In3Ga2AlP6 (P3m1) by PBEsol => density 4.237 g/cm³, mean distance to the nearest neighbour 2.426 Å, lattice constant a 3.992 Å, lattice constant c 19.79 Å, mean distance from the P site to its 4 nearest neighbours 2.456 Å
BaCaTi2O6 (P4/mmm, #123) by PBEsol => formation energy -3.2 eV/atom
Au3In2Sn3 (Pm) by PBE => formation energy -0.1 eV/atom
AlBN2 (R3m, #160), ε = +1% along [0001], all other strain components zero by SCAN => mean electron effective mass 0.42 m_e
InGaS2 (P-6m2, #187) by vdW-DF-cx => mean electron effective mass 0.16 m_e
lithium orthoplumbate (Li4PbO4) (Cmcm, #63) by vdW-DF-cx (remark: doubtful: it includes the strain energy of another functional's geometry) => formation energy -1.7 eV/atom
Ba3SrSn4O12 (Pmm2, #25), +2.4% uniaxial deformation along [100] by MACE-MPA-0 (machine-learned potential) => energy relative to the unstrained cell 5.106 meV/atom, uniaxial stress, positive in tension 4.684 GPa
wurtzite GaP (P63mc), -1.6% uniaxial strain along [0001] by PBEsol => energy relative to the unstrained cell 3.023 meV/atom, uniaxial stress, positive in tension -2.913 GPa
HfTa4W2C7 (R3m, #160) by r2SCAN => lattice constant a 3.153 Å, lattice constant c 54.02 Å, density 14.50 g/cm³, mean distance to the nearest neighbour 2.219 Å, shortest distance from Hf to its first shell of neighbours 2.279 Å, longest distance from Hf to its first shell of neighbours 2.279 Å
LiNaIn2Se4 (I-4, #82) by MACE-MPA-0+D3(BJ) (machine-learned potential) => formation energy -0.8 eV/atom
Sr2TiNbO6 (P4/mmm, #123), +3% equibiaxial strain in (001) by r2SCAN => strain normal to the (001) plane -1.477 %
SnGeSi2O8 (P2/m, #10), -1.2% equibiaxial strain in (001) by AM05 => calculated smallest direct gap 2.328 eV
rock-salt vanadium(IV) carbide by PBEsol => volume 9 Å³/atom; vs experiment: volume 9.14 Å³/atom (diffraction)
InFe3O6 (R3, #146), +2% biaxial (0001) strain at constant perpendicular cell length by PBEsol => net magnetic moment 0.5 μB/atom
SbNbTe4 (Imma, #74) by PBEsol => formation energy -0.2 eV/atom
beta-moly disilicide (P6_222, #180), +0.8% uniaxial deformation along [1-100] by PBEsol => mean transverse strain -0.148 %